Task: estimate the r2SCAN result for a Li-on-Ni substitution (site 1 of 2) in trilayer nickelate La4Ni3O8 (sublattice concentration 1/6).
Answer: DOS within ~0.4 eV of EF 0.073 states/eV per atom, degree of spin polarisation around EF 40.18 %, net spin magnetic moment per cell 3 Bohr magnetons and largest local magnetic moment (spin contribution) 0.820 Bohr magnetons

Task: estimate the HSEsol result for rhombohedral BaSr2Nb2O8 in R3m, #160 (remark: doubtful: it includes the strain energy of another functional's geometry).
Answer: alloy formation enthalpy from the R-3m parent compounds Ba3Nb2O8 and Sr3Nb2O8 16.86 meV per atom

Q: What does PBEsol give for a neutral C monovacancy in tetragonal TaC in I4/mmm, #139 (in-plane strain: -1.6% biaxial, plane: (001), cell size: 32 atoms, μ_C at the C-rich limit)?
A: The defect formation enthalpy ΔHf is 0.5 eV.

Q: What does r2SCAN+D3(BJ) give for Ga substituting for C (site 3 of 4) in AgC4NH3I in P-1 (1 in 16)?
A: The theoretical largest energy gap near the Fermi level is 1.125 eV and the theoretical HOMO-LUMO energy gap ΔEHL is 0.485 eV.
Experimentally, undoped AgC4NH3I (P-1) has an optical gap of 2.92 eV (powder, diffuse reflectance).

Task: estimate the PET-OMAD-S (machine-learned potential) result for tetragonal CaLaSe2 (0 0 1) in I4_1/amd, #141 (d_slab = 14.8 Å).
Answer: surface formation energy 0.4 J/m²

Task: estimate the r2SCAN result for the (11-20) surface of ScZrP2 in R-3m (9.2 Å film).
Answer: DOS within ~0.2 eV of EF 0.317 states/eV per atom

Q: What does r2SCAN give for tetragonal Pd3Al in I4/mcm, #140?
A: The DOS within ~0.4 eV of EF is 0.518 states/eV per atom.

Task: estimate the r2SCAN+rVV10 result for triclinic V2Ni8AlGa in P-1, #2.
Answer: mean atomic volume 11 Å³/atom